trigonal InGaAs2 (space group P3m1, #156) was studied in DFT-PBE, where its average volume per atom equals 26.6 A^3/atom. HPbOBr (space group Pnma) was studied in HSE06@PBE, where its computed band-gap energy equals 4.03 eV. Within DFT-PBEsol, Ti replacing Ga (Ti_Ga) in cubic Al3GaN4 (space group Pm-3m, #221) (substitution level 1/4) is found to have a lattice parameter a of 4.103 angstrom, a ⟨dNN⟩ (dopant site, 6-fold coordination) of 2.073 angstrom and a per-atom volume change ΔV/V0 of 0.562 %. Within DFT-PBEsol, a neutral Ti vacancy in tetragonal PbTiO3 (space group P4mm) (30-atom cell, from the pure elements) (remark: doubtful) is found to have an E_f of 12.08 eV. Ta replacing W (Ta_W) in a sheet of Cu2WP2Cl2 (substitution level 1/4) was studied in r2SCAN+rVV10 (remark: doubtful: it includes the strain energy of another functional's geometry), where its substitutional energy equals -1.17 eV. Within DFT-PBEsol, cubic Co3NiSi8 (space group Pm-3m, #221) is found to have an electronic density of states near the Fermi level (within about 0.4 eV) of 0.253 states/eV per atom. Measurements on ZnS (zincblende, F-43m) find an electron affinity of 3.9 eV. Within DFT-PBEsol, the (10-10) surface plane of 6H-zinc sulfide (slab thickness = 7.6 Å) is found to have an EA of 4.14 eV. When MoS2 (P63/mmc) is measured, the electron affinity is 4 eV. Within DFT-PBEsol, a 2D slab of 3R-molybdenum disulfide (number of layers: 4) (remark: doubtful) is found to have an EA of 4.30 eV. Within DFT (LDA), NaAlSSe (space group R3m) is found to have a bulk modulus B of 61 GPa. Within DFT (LDA), the (0001) surface plane of ilmenite-type magnesium titanate (slab thickness = 4.6 Å) (remark: doubtful: it includes the strain energy of another functional's geometry) is found to have a specific surface energy of 1.35 J/m². Within DFT-PBEsol, a neutral O vacancy (V_O) (next to 3 Pd) in hexagonal Mg2Pd3O8 (space group P63mc, #186) (26-atom supercell, referenced to the pure elements) is found to have an E_f of 1.58 eV. When bulk Au (Fm-3m) is measured, the band gap is 0 eV (a metal, no gap). The (0001) surface plane of 4H-gold (space group P63/mmc, #194) (slab thickness = 4.8 Å) was studied in DFT-PBE, where its computed band-gap energy equals 0.00 eV. Experimentally, Bi3Se4 (R-3m) has a volume of 29.67 Å³/atom (diffraction). rhombohedral Bi3Se4 (space group R-3m, #166) was studied in PBE+D3(BJ), where its average volume per atom equals 28.3 A^3/atom. Within PBE+D3(BJ), a 2D slab of hexagonal NbSeTe (space group P63mc, #186) (number of layers: 2) is found to have an average nearest-neighbour interatomic distance of 2.658 angstrom, a thickness t measured between outermost atomic centres of 10.11 angstrom and an average layer-to-layer distance of 6.583 angstrom. A 2D slab of Sn2GeTe6 was studied in DFT (LDA), where its electronic density of states near the Fermi level (within about 0.4 eV) equals 0.534 states/eV per atom. A 2D slab of trigonal GaCCl (space group P-3m1, #164) (1 monolayer) was studied in rev-vdW-DF2, where its ΔEf equals -0.15 eV atom⁻¹.